First-principles data

the yttrium scandium indium nitride Y6ScInN8 (P2/m, No. 10) was studied in GW (G0W0 from PBEsol), where its theoretical direct band gap equals 1.126 eV. Within revTPSS, CdO (R3m) is found to have an atomic volume of 16.7 Å^3/atom. When CdO (Fm-3m) is measured, the volume is 12.94 Å³/atom (diffraction). Within PET-OMat-S (machine-learned potential), the calcium iron iridium germanide CaFeIrGe2 (F222, No. 22) (F222 order) is found to have an E_form of -0.49 eV/atom. Within HSE03, Rh5TlAl4 (P4/mmm) is found to have a theoretical band gap of 0.00 eV. Within PET-MAD-S 1.6 (machine-learned potential), MgZrPd2 intermetallic (P6_3/mmc, No. 194) is found to have an atomic volume of 17.8 Å^3/atom. Within BEEF-vdW, CsRbH2Cl4 (I422, No. 97) is found to have an electron band mass of 0.46 m₀. TiWMoCo intermetallic (Imm2, No. 44) was studied in DFT (PBEsol) (remark: without LO-TO splitting), where its ω_max(Γ) equals 287 cm-1. the cesium technetium fluoride CsTcF6 (R-3m, No. 166) was studied in DFT (PBEsol) (remark: doubtful: a missing or small moment may come from starting with too little spin, or none), where its near-Fermi-level density of states (DOS, window half-width ≈ 0.2 eV) equals 2.007 states/eV per atom. Within DFT (r2SCAN), ZnSn2Se3 (Immm) is found to have an E_form of -0.41 eV/atom. Ga7N3As4 (R3m, No. 160) was studied in TM, where its near-Fermi-level density of states (DOS, window half-width ≈ 0.4 eV) equals 0.070 states/eV per atom. GeSiC (I4_1md, No. 109) was studied in hybrid DFT (HSE06), where its near-Fermi-level density of states (DOS, window half-width ≈ 0.2 eV) equals 0.058 states/eV per atom. Within vdW-DF, the zirconium tin selenide ZrSnSe4 (P2/m, No. 10) is found to have a near-Fermi-level density of states (DOS, window half-width ≈ 0.2 eV) of 0.244 states/eV per atom. Ni2AgCu4 intermetallic (Imm2, No. 44) was studied in EAM (force field), where its bulk modulus B equals 123 GPa. Within SCAN, Cd6SSeTe4 (P3m1) is found to have an electron band mass of 0.09 m₀. Mg4IrPtIn2 intermetallic (P-6m2, No. 187) was studied in DFT (PBEsol), where its bulk modulus B equals 92 GPa. ZnCu2GeSe4 (I-4, No. 82) was studied in PET-OMat-S (machine-learned potential), where its elastic modulus C44 equals 38.02 GPa, its Voigt-Reuss-Hill Poisson ratio ν_VRH equals 0.301, its longitudinal sound velocity vl (polycrystalline) equals 4.279 km s⁻¹, its polycrystalline shear wave velocity equals 2.282 km s⁻¹ and its θD from elastic constants equals 268.7 K. Experimentally, ZnCu2GeSe4 (I-42m) has a Debye temperature of 260 K (polycrystal, from elastic constants, from ultrasonic pulse-echo speeds of sound). Within DFT (r2SCAN), InGaAl10N10As2 (P1, No. 1) (+3% uniaxial strain along [100], other dimensions held) is found to have an average nearest-neighbor distance ⟨dNN⟩ of 1.953 angstrom, a smallest first-neighbour distance of indium of 2.200 angstrom and a maximum distance from In to its first-shell neighbors of 2.257 angstrom. Within hybrid DFT (HSE06), Ag2CrO2 (P-3m1) (spins up-up-down) is found to have a theoretical band gap of 0.00 eV. Within MACE-MPA-0 (machine-learned potential), Ni4AgGa intermetallic (Cmmm, No. 65) is found to have an E_form of -0.02 eV/atom. the nickel gold antimonide NiAuSb4 (P4/mmm, No. 123) was studied in DFT (r2SCAN), where its theoretical band gap equals 0.00 eV. Nb2SSeTe2 (P3m1) (on the lattice of Mo2SSeTe2) was studied in TASK, where its near-Fermi-level density of states (DOS, window half-width ≈ 0.4 eV) equals 0.787 states/eV per atom. Zn7HgSe7Te (P3m1) (-1% uniaxial strain along [0001]) was studied in MVS, where its theoretical direct band gap equals 1.617 eV. Within DFT (r2SCAN), Ni2AgSn (Ama2) (at 8 GPa) is found to have a near-Fermi-level density of states (DOS, window half-width ≈ 0.2 eV) of 0.574 states/eV per atom. TiZr3Rh4 intermetallic (Pmmm, No. 47) (on the lattice of TiZr3Co4) was studied in DFT (r2SCAN), where its near-Fermi-level density of states (DOS, window half-width ≈ 0.2 eV) equals 0.808 states/eV per atom.